Calculated properties

Formula; Symmetry; Case; Theory; Remark; Result; lab value
orthorhombic lanthanum monogermanide; Cmcm; -; r2SCAN meta-GGA; -; formation energy -1.0 eV/atom; -
rhombohedral Ge₂AlTaO₆; R3̄; ordered, space group R3̄, 0% unlike pairs; rev-vdW-DF2; -; calculated band gap 1.1 eV; -
monoclinic Cd₂CaS₃; C2/m; -; DFT-LDA; -; electron effective mass 0.41 m_e; -
orthorhombic V₂CaSe₄; Pnma; -; optB88-vdW; doubtful: the average over energy may be far from the value at the Fermi level itself, and can even change the other way; density of states within about 0.4 eV of the Fermi level 0.717 states/eV per atom; -
MgIrF6; R-3; -; PBEsol+SOC; -; "largest spin moment on one atom 0.212 μB; largest orbital moment on one atom, in size 0.461 μB"; -
rhombohedral Ti₂SnSrO₆; R3; 4 GPa; WC; -; hole mass (harmonic mean over directions) 1.132 m_e; -
tetragonal SnAg₂BaSe₄; I4̄2m; -; MACE-MPA-0 (machine-learned potential); -; volume 29 Å³/atom; SnAg2BaSe4 (I222): volume 27.81 Å³/atom (298 K, diffraction)
triclinic C₁₄H₁₄Cl₂N₂OZn; P1̄; -; DFT-LDA; doubtful: it includes the strain energy of another functional's geometry; formation energy -0.2 eV/atom; -